Simulation summary

Experimentally, AgAsSe2 (R-3m) has a volume of 22.54 Å³/atom (diffraction). According to r²SCAN, AgAsSe2 in R3m, no. 160 has a V/N of 21.7 Å^3/atom.
At the AM05 level, ZrIrCu in Cmcm, no. 63 shows a V/N of 16.0 Å^3/atom.
At the AM05 level, ordered In0.6Ga0.2Al0.2Sb in R3m, no. 160 shows a calculated VBM–CBM gap of 0.00 eV.
At the r²SCAN+rVV10 level, TiSTe in P-3m1, no. 164 shows an electronic density of states near the Fermi level (within about 0.2 eV) of 0.451 states/eV per atom.